Simulation summary

Within DFT-r2SCAN, magnesiochromite (MgCr$_{2}$O$_{4}$) is found to have a length of lattice vector a of 8.332 angstrom. In the lab, it shows a = 8.32 Å (H1_1 (spinel type), diffraction).

3R-LaCuO$_{2}$ was studied in B3LYP, where its length of lattice vector a equals 3.877 angstrom and its lattice parameter c equals 17.194 angstrom. When it is measured, a = 3.83, c = 17.1 Å (diffraction).

ErSi [Cmcm, orthorhombic] was studied in vdW-DF-cx, where its length of lattice vector a equals 4.193 angstrom, its cell length b equals 10.354 angstrom and its lattice parameter c equals 3.777 angstrom. Experiment gives it a = 4.19, b = 10.35, c = 3.78 Å (diffraction, on the paper's own axes).

Within r2SCAN+D3, CaZn$_{2}$P$_{2}$ [P$\bar{3}$m1, trigonal] is found to have a length of lattice vector a of 3.989 angstrom and a lattice parameter c of 6.756 angstrom. In the lab, it shows a = 4.038, c = 6.836 Å (CaAl2Si2 type, X-ray diffraction).

wurtzite CdS was studied in DFT-PBE, where its length of lattice vector a equals 4.195 angstrom and its lattice parameter c equals 6.826 angstrom. As measured, it has a = 4.136, c = 6.714 Å (hexagonal, 300 K).

Within r2SCAN+D3, CrB-type PrNi is found to have a length of lattice vector a of 3.823 angstrom, a cell length b of 10.566 angstrom and a lattice parameter c of 4.312 angstrom. Measurements on it find a = 3.831, b = 10.543, c = 4.369 Å (diffraction, on the paper's own axes).

Within HSE06+D3, K$_{2}$Si$_{4}$O$_{9}$ wadeite is found to have a length of lattice vector a of 6.554 angstrom and a lattice parameter c of 9.488 angstrom. When K2Si4O9 (P63/m) is measured, a = 6.612, c = 9.51 Å (diffraction).

claudetite I (As$_{2}$O$_{3}$) was studied in RPBE (remark: it relaxed far from the starting structure), where its length of lattice vector a equals 4.823 angstrom, its cell length b equals 16.298 angstrom, its lattice parameter c equals 7.586 angstrom and its β angle equals 126.84 °. Experiment gives it a = 4.546, b = 13.001 Å (X-ray diffraction, on the paper's own axes).